DFT-PBEsol gives BaSrTa<sub>2</sub>O<sub>6</sub> in Amm2 (+2.4% uniaxial strain along [100], other dimensions held) a strain energy per atom of 7.885 meV atom⁻¹ and a uniaxial stress (tension positive) of 8.011 GPa.

In the lab, AsS (P21/c) shows a volume of 24.91 Å³/atom (293 K, diffraction). r2SCAN+D3(BJ) gives AsS in P6<sub>3</sub>mc a mean atomic volume of 24.3 Å³ per atom.

MACE-MPA-0 (machine-learned potential) gives MoPt in P4/mmm a mean atomic volume of 15.4 Å³ per atom.

In experiments on Mg0.25Zn0.75O (alloy, wurtzite, P63mc), the band gap is 3.8 eV (film, 300 K, optical absorption). GW (G₀W₀@PBE) gives MgZn<sub>3</sub>O<sub>4</sub> in P3m1 a computed minimum direct band gap of 2.535 eV.

DFT-PBE predicts that TiCoNi<sub>3</sub>Si<sub>10</sub> in R3m has a mean atomic volume of 13.9 Å³ per atom.

MACE-MPA-0+D3(BJ) (machine-learned potential) predicts that Hg3S2Se in C2 has a Voigt–Reuss–Hill shear modulus of 13.53 GPa, an aggregate Young's modulus Y (VRH) of 34.53 GPa, a Poisson's ratio (Voigt–Reuss–Hill average) of 0.276, a polycrystalline P-wave velocity of 2.296 km/s, a polycrystalline shear wave velocity of 1.277 km/s and a Debye temperature derived from elastic moduli of 145.1 K.

DFT-r2SCAN gives SrCa<sub>4</sub>Fe<sub>2</sub>O<sub>8</sub> in I4/mmm a computed gap between occupied and unoccupied bands at the sampled k-points (may overestimate the band gap, reported as 0 below 0.1 eV) of 1.05 eV.

PBE+U gives Mn<sub>2</sub>PtO<sub>6</sub> in P4<sub>2</sub>/mnm a heat of formation of -1.51 eV per atom.